DFT results

PBEsol gives CoNiCu in #107 (uniaxial strain ∥ [110]: -0.5%) a density of states within about 0.2 eV of the Fermi level of 0.867 states/eV per atom, a mean Fermi velocity of 3.274 10⁵ m/s, a spin polarisation near the Fermi level of -63.25 %, a largest spin moment on one atom of 1.665 μB, an energy relative to the unstrained cell of 0.126 meV/atom and a uniaxial stress, positive in tension of -0.754 GPa.

PET-MAD-S 1.6 (machine-learned potential) predicts that HgS in #186 (remark: without LO-TO splitting) has a highest zone-center phonon frequency of 279 cm-1. In the lab, HgS (P3121) shows a highest zone-centre phonon of 342 cm⁻¹ (Raman and infrared spectroscopy).